{"compound": "CrCo₂NaS₄", "space_group": "P3m1", "method": "DFT (r2SCAN)", "calculated band gap [eV]": 0.55}
{"compound": "O2-LiCoO2", "space_group": "P63mc", "method": "r²SCAN+rVV10", "calculated band gap [eV]": 1.92}
{"compound": "ZnCu₄La", "space_group": "P6̄m2", "method": "DFT (r2SCAN)", "volume [Å³/atom]": 16.0}
{"compound": "PtMgNd", "space_group": "P6̄2m", "method": "DFT (r2SCAN)", "formation energy [eV/atom]": -0.96}
{"compound": "HSBr", "space_group": "P2₁", "method": "r²SCAN+D4", "density [g/cm³]": 3.04, "energy above competing phases [meV/atom]": 122}
{"compound": "AgIr(SO4)2", "space_group": "C2/m", "method": "DFT (r2SCAN)", "formation energy [eV/atom]": -1.08}
{"compound": "CaAl2Se4", "space_group": "I422", "method": "a fit to the RPA's screening (on r²SCAN's bands)", "inverse range of the screening [Å⁻¹]": 1.20}
{"compound": "CsTiVF6", "space_group": "Imma", "method": "DFT (r2SCAN)", "density [g/cm³]": 3.91, "energy above competing phases [meV/atom]": -12, "cohesive energy [eV/atom]": 5.08}
{"compound": "Tc₂Ti", "space_group": "I4/mmm", "method": "the RPA on formation and cohesion (on PBEsol's orbitals)", "cohesive energy by the RPA [eV per atom]": 6.36}
{"compound": "SnMgSb₂", "space_group": "I4̄2d", "method": "DFT (PBE)", "volume [Å³/atom]": 35.8}
{"compound": "PbF4", "space_group": "I41/amd", "system": "gap: HSE06, wavelength: 589, thickness: 500", "method": "r²SCAN+rVV10 with independent particles and HSE06's gap, at 589 nm", "refractive index at 589 nm": 1.77, "birefringence at 589 nm": 0.065}
{"compound": "AuTcCl6", "space_group": "P-1", "method": "DFT (r2SCAN)", "net magnetic moment [μB/atom]": 0.00}
{"compound": "GdPd3H", "space_group": "P4mm", "method": "DFT (r2SCAN)", "remark": "the magnetic order is undecided", "largest atomic moment [μB]": 7.02, "magnetisation [T]": 0.00, "size of the spin polarisation at Fermi level [%]": 0.0, "lead of parallel spins over the best other order [meV per magnetic atom]": -5}
{"compound": "LuPt2Si2", "space_group": "I4/mmm", "method": "DFT (r2SCAN)", "formation energy [eV/atom]": -1.02}
{"compound": "GeH₄ (germane)", "space_group": "Imm2", "method": "r²SCAN+D4", "volume [Å³/atom]": 11.6}
{"compound": "CuNiO2", "space_group": "I41/amd", "method": "r²SCAN+U", "formation energy [eV/atom]": -0.92}
{"compound": "Mo4CuB3", "space_group": "I4/mcm", "system": "no spin", "method": "DFT (r2SCAN)", "formation energy [eV/atom]": -0.27}
{"compound": "perovskite strontium tantalum oxynitride", "method": "hybrid DFT (HSE06)", "calculated least direct gap [eV]": 2.04, "density [g/cm³]": 8.11, "energy above competing phases [meV/atom]": 49, "lab value": "band gap = 2.1 eV (tetragonal perovskite, powder, diffuse reflectance)"}
{"compound": "ScNa₃O₃", "space_group": "P6₃/mcm", "method": "DFT (r2SCAN)", "net magnetic moment [μB/atom]": 0.00}
{"compound": "CsBiCl6", "space_group": "C2/c", "method": "DFT (PBE)", "volume [Å³/atom]": 35.4}
{"compound": "K₂CN₂ (potassium cyanamide)", "space_group": "C2/m", "method": "hybrid DFT (HSE06)", "calculated least direct gap [eV]": 4.74}
{"compound": "CrSbTe", "space_group": "P213", "method": "DFT (PBE)", "volume [Å³/atom]": 24.6}
{"compound": "BaNiO2", "space_group": "Cmcm", "method": "r²SCAN+U", "formation energy [eV/atom]": -2.01}
{"compound": "GaCo₂Ge₂", "space_group": "P3m1", "method": "DFT (r2SCAN)", "density [g/cm³]": 8.28, "cohesive energy [eV/atom]": 4.09, "states at Fermi level [per eV per atom]": 0.348}